Task: estimate the r²SCAN result for orthorhombic TcCo2B in Cmcm.
Answer: elastic shear modulus 115 GPa and E 297 GPa

Q: What does r²SCAN give for NiPd2Zn in P4/mmm?
A: The maximum atomic magnetic moment μ_max is 0.84 Bohr magnetons, the saturation magnetic polarisation Js is 0.00 T, the abs(P(EF)) is 0.00 % and the min(E_non-FM) − EFM is -24 meV per magnetic atom.

Task: estimate the GGA-PBEsol result for hexagonal Mn2GeC in P63/mmc.
Answer: bulk modulus B 206 GPa

Task: estimate the r2SCAN+rVV10 result for monoclinic NdTiTe3 in C2/m.
Answer: volume per atom 28.9 Å³/atom

Task: estimate the r²SCAN result for trigonal BaIn2Ge6As2 in P-3m1.
Answer: elastic shear modulus 41 GPa and E 99 GPa

Task: estimate the HSE result for tetragonal NaBaAlWO6 in P42/mmc.
Answer: calculated electronic band gap 3.88 eV

Q: What does r²SCAN give for orthorhombic ScWGe2 in Immm?
A: The volume per atom is 17.3 Å³/atom.

Task: estimate the HSE06+D3 result for triclinic YBiIrO5 in P-1.
Answer: volume per atom 12.7 Å³/atom

Task: estimate the r2SCAN+U result for monoclinic Zn3VO5 in P21 (remark: the magnetic order is undecided).
Answer: maximum atomic magnetic moment μ_max 1.57 Bohr magnetons, saturation magnetic polarisation Js 0.12 T and min(E_non-FM) − EFM 0.0 meV per magnetic atom

Task: estimate the HSE result for YPdRuO5 in P21/c.
Answer: calculated electronic band gap 1.64 eV

Task: estimate the HSE result for triclinic NaLi2Ti3H3F18 in P1.
Answer: calculated minimum vertical gap between the valence and conduction bands 6.70 eV

Task: estimate the r2SCAN+rVV10 result for trigonal TiMoSe2S2 in P3m1.
Answer: bulk modulus B 46 GPa

Q: What does r²SCAN give for V2AgAl in P4/mmm?
A: The volume per atom is 15.1 Å³/atom.

Q: What does PBEsol+DMFT at 600 K with a fixed double counting give for tetragonal V3Co2Pd2Cu in P4/mmm (double counting: fixed, bands: pbesol, kelvin: 600)?
A: The magnetic-ion share of the DMFT DOS at the gap edge where that share is smaller (0 if gapless or if a wide band sets the gap) is 0.00 %.

Q: What does r2SCAN+rVV10 give for monoclinic Y2Te2S in C2/m?
A: The mass density is 4.86 g/cc, the formation energy with respect to competing phases is 16 meV atom⁻¹ and the cohesive energy is 5.27 eV/atom.

Task: estimate the r²SCAN result for the (211) surface plane of cubic Nb6VGe in Pm-3.
Answer: surface energy per unit area 2.33 J m-2

Task: estimate the r²SCAN result for tetragonal MoFe3Au3ZnSn in P4mm (remark: the magnetic order is undecided).
Answer: maximum atomic magnetic moment μ_max 2.90 Bohr magnetons and abs(P(EF)) 21 %

Task: estimate the r²SCAN result for orthorhombic ZnGeO2 in Pca21.
Answer: ΔEf -1.49 eV/atom

Q: What does r²SCAN give for cubic LiPd4Be3 in Im-3m?
A: The magnetic moment per atom is 0.00 μB per atom.

Task: estimate the r2SCAN+rVV10 result for monoclinic CuTiS2 in P2/m.
Answer: ΔEf -1.12 eV/atom

Task: estimate the r²SCAN result for rhombohedral Hf4Nb2Mn7 in R-3m.
Answer: volume per atom 16.4 Å³/atom

Q: What does r2SCAN+U fit to orders give for monoclinic BiMnO3 in C2/c?
A: The magnon bandwidth W from a fit to the energies of magnetic configurations is 196 meV, the paramagnetic Curie temperature θp by total-energy mapping of magnetic orders is 598 K, the MFA Curie temperature from a fit to different magnetic orderings is 648 K and the spin-wave stiffness D from energy mapping is 119 meV Å².
When BiMnO3 (phase not stated) is measured, the Curie-Weiss temperature is 126 K.

Q: What does r²SCAN give for NaCu2O4 in I41/a?
A: The elastic shear modulus is 24 GPa and the E is 65 GPa.

Q: What does r²SCAN give for In2W3N6 in P63/mcm?
A: The ΔEf is -0.34 eV/atom.

Task: estimate the r2SCAN+rVV10 result for triclinic SnSe7 in P1.
Answer: volume per atom 30.2 Å³/atom

Q: What does RPBE give for orthorhombic YPt in Cmcm (compare: structure)?
A: The V0 (RPBE) is 22.99 Å³/atom and the RPBE formation energy is -1.248 eV/atom.
In experiments on YPt (Pnma), the formation enthalpy is -208 kJ/mol, or -1.078 eV/atom (powder, direct synthesis calorimetry at 1473 K).

Q: What does r2SCAN+rVV10 give for Ca3ZrSe4 in P3m1?
A: The ΔEf is -2.03 eV/atom.

Task: estimate the r2SCAN+rVV10 result for triclinic Sn2(PO4)F in P-1.
Answer: mass density 4.61 g/cc, formation energy with respect to competing phases 17 meV atom⁻¹ and cohesive energy 4.94 eV/atom

Q: What does r²SCAN give for tetragonal WFe2Co9Ga4 in P4/mmm?
A: The mass density is 9.66 g/cc, the formation energy with respect to competing phases is 44 meV atom⁻¹, the cohesive energy is 4.58 eV/atom and the DOS at EF is 0.27 per eV per atom.

Q: What does r²SCAN give for rhombohedral Hf3ZrCrFeAl6 in R3m?
A: The elastic shear modulus is 94 GPa and the E is 226 GPa.

Q: What does r2SCAN+rVV10 give for cubic Ca6Si2N in Fm-3m?
A: The mass density is 2.36 g/cc, the formation energy with respect to competing phases is 18 meV atom⁻¹ and the cohesive energy is 3.75 eV/atom.

Task: estimate the r2SCAN+U result for monoclinic Cu2As2O7 in C2/c.
Answer: bulk modulus B 77 GPa